chalcopyrite silver thioaluminate by PET-OMAD-S (machine-learned potential) → V/N 20.7 Å³ per atom; vs experiment: volume 20.80 Å³/atom (diffraction)
AlAs2B (space group R3m), -0.8% biaxial strain in the (0001) plane by DFT-LDA → calculated bandgap 0.29 eV
Ta2VB6 (space group R-3m) by DFT-LDA → calculated bandgap 0.00 eV
scandium monoselenide (space group Fm-3m), on the lattice of LaSe by DFT (PBEsol) → mean nearest-neighbour distance 3.010 Å, average distance from the Sc site to its 6 nearest neighbors 3.010 Å